Crystal & Space group & System & measured & Functional & Result \\
\hline
monoclinic Ni6Pd3Pt & Pm & ordered Pm structure with 18% unlike-atom pairs & - & r²SCAN+rVV10 & DOS within ~0.4 eV of EF 0.876 states/eV per atom; spin polarization near EF -64.40 %; largest on-site spin moment 1.024 μ_B \\
orthorhombic Ge2O8SiZr & Cmmm & - & - & DFT-PBEsol & formation energy from the elements -2.34 eV per atom \\
orthorhombic Cd2MgO5Zn2 & F222 & - & - & MACE-MPA-0 (machine-learned potential) & volume per atom 14.1 A^3/atom \\
orthorhombic Co3Mn2Si & Cmmm & -1.5% equibiaxial strain in (001) & - & SevenNet-0 (machine-learned potential) & volume per atom 11.4 A^3/atom \\
triclinic C18H4F4N4S4 & P-1 & 3 GPa & C18H4F4N4S4 (P-1) at ambient pressure: volume = 12.15 Å³/atom (93 K, diffraction) & r²SCAN+D3(BJ) & volume per atom 10.5 A^3/atom \\
trigonal GaIn5P6 & P3m1 & -2% equibiaxial strain in (0001) & - & GFN1-xTB (tight binding) & volume per atom 25.1 A^3/atom \\
CsK2InBr4 & I4/mmm & at 1 GPa & - & GLLB-SC & electron effective mass m* 0.54 m₀ \\
tetragonal CoTa2 & I4/mcm & +1.5% uniaxial deformation along [110] & unstrained CoTa2 (I4/mcm): volume = 15.49 Å³/atom (diffraction) & PET-OMAD-S (machine-learned potential) & volume per atom 15.1 A^3/atom \\
trigonal AuCo2Cu2In & P3m1 & - & - & WC & net spin moment 0.36 Bohr magnetons per atom \\
hexagonal Co5Pt & P-62m & - & - & BEEF-vdW & DOS within ~0.2 eV of EF 0.806 states/eV per atom; spin polarization near EF -67.94 %; largest on-site spin moment 1.703 μ_B; M_orb for the most magnetic atomic species 0.070 μ_B \\
tetragonal Co4Cr3Fe & I4/mmm & -3% equibiaxial strain in (001) & - & MEAM (force field) & energy relative to the unstrained structure 8.692 meV atom⁻¹; half-trace of the in-plane stress tensor (compression negative) -4.620 GPa \\
rhombohedral Se3TeV2 & R3m & - & - & DFT (LDA) & net spin moment 0.28 Bohr magnetons per atom \\